Computed values

1. AuPb$_2$Si$_2$ (No. 41): SevenNet-0 (machine-learned potential) formation energy per atom 0.1 eV atom⁻¹
2. cubic CsSnBr$_3$ (No. 221), +2% [110] uniaxial strain, lateral dimensions fixed: HSE06@PBE theoretical direct gap E$_g$,dir 1.293 eV
3. MnS$_2$ (No. 58), [100] axis strained uniaxially by +0.75%: AM05 mean density of states in a window of roughly ±0.2 eV centred on E$_F$ 0.280 states/eV per atom, maximum local spin moment 1.086 μ_B, strain energy E$_s$ 0.536 meV atom⁻¹, tension-positive uniaxial stress 1.906 GPa [lab value: unstrained MnS2 (pyrite, Pa-3): ordered moment 5 μB (for Mn)]
4. TiNbRu4IrAl3 (Amm2), -2.25% biaxial strain in the (100) plane: PET-OMAD-S (machine-learned potential) strain energy E$_s$ 16.61 meV atom⁻¹, ⟨σ$_∥$⟩ (tension positive) -8.628 GPa
5. PbZrO$_2$Se (No. 123), at a pressure of 6 GPa: PET-OMat-S (machine-learned potential) volume 18 Å³ per atom
6. LiCaSb (No. 129), +2% equibiaxial strain in (001): GGA-PBEsol (remark: without LO-TO splitting) ω$_{max}$(Γ) 374 cm⁻¹
7. rock-salt ZrN (Fm-3m): DFT-LDA mean density of states in a window of roughly ±0.2 eV centred on E$_F$ 0.325 states/eV per atom, mean magnitude of the group velocity on the Fermi surface 10.38 10⁵ m/s
8. AsI$_3$ (No. 148), at a pressure of 0.5 GPa: r2SCAN meta-GGA hole effective mass (harmonic mean over directions) 1.014 m0
9. MgZn$_6$O$_7$ (No. 44): MACE-MPA-0 (machine-learned potential) volume 12 Å³ per atom
10. ScAlN$_2$ (No. 156), using the GaAlN$_2$ cell parameters: GGA-PBE theoretical direct gap E$_g$,dir 3.039 eV
11. RbNaLi$_2$O$_2$ (No. 31), [001] axis strained uniaxially by +1.2%: GGA-PBEsol distance from sodium to the furthest atom in its first coordination sphere 2.501 angstrom, mean ε$_{trans}$ -0.094 %
12. AuCu3-type LaBi$_3$: GGA-PBE (remark: doubtful) mean density of states in a window of roughly ±0.2 eV centred on E$_F$ 0.609 states/eV per atom, mean magnitude of the group velocity on the Fermi surface 6.991 10⁵ m/s
13. Fe$_3$PtNi$_4$ (No. 166), +0.75% equibiaxial strain in (0001): MACE-MPA-0 (machine-learned potential) strain energy E$_s$ 1.477 meV atom⁻¹, ⟨σ$_∥$⟩ (tension positive) 2.563 GPa
14. KLiMn$_2$O$_4$ (No. 25): GGA-PBE (remark: doubtful) average electron effective mass 1.76 m0
15. ReSeTe, two-dimensional (2D) nanosheet: DFT-LDA (remark: doubtful) workfunction 3.7 eV
16. L11 NiCu (R-3m), +2% biaxial strain in the (0001) plane, other dimensions held: WC (remark: doubtful) mean density of states in a window of roughly ±0.2 eV centred on E$_F$ 0.908 states/eV per atom
17. LiCdC$_{12}$ (No. 191): GFN1-xTB (tight binding) elastic tensor component C$_{33}$ 31.77 GPa, elastic tensor component C$_{44}$ 1.95 GPa
18. Cd₂AsI, 2D slab, at the lattice parameters of Cd₂AsBr: GGA-PBE average nearest-neighbour interatomic distance 2.700 angstrom, separation of the outermost nuclei along the surface normal 4.172 angstrom, ⟨d$_{NN}$⟩ (I site, 3-fold coordination) 3.034 angstrom
19. Y$_3$In$_2$N$_5$ (No. 166): GGA-PBE average electron effective mass 0.50 m0
20. CsTe$_2$O$_6$ (No. 166): GGA-PBE lattice constant a 7.430 angstrom, unit-cell edge length c 18.52 angstrom, density ρ 5.447 g/cm³, average nearest-neighbour interatomic distance 2.111 angstrom [lab value: a = 7.269, c = 18.303 Å (110 K, diffraction)]
21. Ge$_2$N$_2$O (No. 36): HSE06@PBE theoretical band gap E$_g$ 4.1 eV
22. K$_4$CdP$_2$ (No. 166): PET-OMat-S (machine-learned potential) volume 37 Å³ per atom
23. Si$_2$GeSn (No. 8), [100] axis strained uniaxially by -2.4%: GFN1-xTB (tight binding) strain energy E$_s$ -3.165 meV atom⁻¹, tension-positive uniaxial stress -0.969 GPa
24. chalcopyrite CdSnAs$_2$: r2SCAN meta-GGA (remark: without LO-TO splitting) ω$_{max}$(Γ) 226 cm⁻¹